DFT results

Task: estimate the GLLB-SC result for CsCu2Br3 in Cmcm.
Answer: computed smallest valence-to-conduction band gap at the same k-point 3.678 eV
Experimentally, it has an optical gap of 3.89 eV (powder, photoluminescence excitation peak at room temperature).

Task: estimate the HSEsol result for Na2TaBiO6 in Fm-3m, #225 (at 12 GPa).
Answer: computed smallest valence-to-conduction band gap at the same k-point 3.302 eV